Computed values

According to GGA-PBEsol, Mg3 N4 W1 (C2/m, no. 12) has a cell volume per atom of 12.0 A^3/atom.
At the LDA level, Be2Ge2PAs3 (C2) shows a cell volume per atom of 18.6 A^3/atom.
According to GGA-PBEsol, MoWNi8 (P2/m) has a cell volume per atom of 11.7 A^3/atom.
At the r²SCAN level, NiAu2Zn3 (P4/mmm) shows a cell volume per atom of 14.3 A^3/atom.
At the PET-OMat-S (machine-learned potential) level, In3 La5 (I4/mcm, no. 140) shows a cell volume per atom of 32.4 A^3/atom.
At the r2SCAN+rVV10 level, MgSc2Pd3 (P4/mmm) shows a cell volume per atom of 17.0 A^3/atom.
According to SevenNet-l3i5 (machine-learned potential), Sc4Pt2Ag (R-3m) has a cell volume per atom of 20.5 A^3/atom.
At the PET-MAD-S 1.6 (machine-learned potential) level, In2 N3 Sc1 (P3m1, no. 156) shows a cell volume per atom of 15.3 A^3/atom.
According to r2SCAN+rVV10, GeSbTe3 (P21/m) has a cell volume per atom of 30.2 A^3/atom.
According to r²SCAN, platinum tribromide (C2/c, no. 15) has a cell volume per atom of 28.1 A^3/atom. When PtBr3 (R-3) is measured, the volume is 27.06 Å³/atom (diffraction).
According to PET-OMAD-S (machine-learned potential), MgZn2-type KNa₂ has a cell volume per atom of 46.7 A^3/atom. Experimentally, KNa2 (P63/mmc) has a volume of 49.76 Å³/atom (diffraction).
According to rVV10, PbGeI4 (C2/m) has a cell volume per atom of 39.8 A^3/atom.
According to HSE06, Ag1 Cu1 In2 Te4 (I4̄2m, no. 121) has a cell volume per atom of 32.3 A^3/atom.
At the optB88-vdW level, Te1 Ti3 (Pm3̄n, no. 223) shows a cell volume per atom of 17.8 A^3/atom.
At the HSE06 level, ordered LuAl₀.₂₅Ga₀.₇₅C (Cm, no. 8) shows a cell volume per atom of 15.3 A^3/atom.
At the LDA level, Ba1 Li2 S1 Se2 Si1 Te1 (Cm, no. 8) shows a cell volume per atom of 24.4 A^3/atom.
According to PET-MAD-S 1.6 (machine-learned potential), HfBi2 (P4/nmm) has a cell volume per atom of 27.1 A^3/atom.
According to GGA-PBEsol, Cu1 Fe3 Ni2 (C2, no. 5) has a cell volume per atom of 10.9 A^3/atom.
According to r²SCAN, Ag1 Cs1 P1 Rb1 (Ama2, no. 40) has a cell volume per atom of 33.4 A^3/atom.
At the PET-OMAD-S (machine-learned potential) level, Rh8Al (I4/mmm) shows a cell volume per atom of 13.5 A^3/atom.
At the r²SCAN level, InGaAl2BSb5 (Cm) shows a cell volume per atom of 27.9 A^3/atom.
At the CHGNet 0.3.0 (machine-learned potential) level, Fe4 Mo1 (P1̄, no. 2) shows a cell volume per atom of 12.1 A^3/atom.
According to MACE-MPA-0+D3(BJ) (machine-learned potential), Mo1 S6 Sn1 W1 (Cm, no. 8) has a cell volume per atom of 19.5 A^3/atom.
According to r²SCAN, Al2 Ir3 Nb1 (P4/mmm, no. 123) has a cell volume per atom of 14.2 A^3/atom.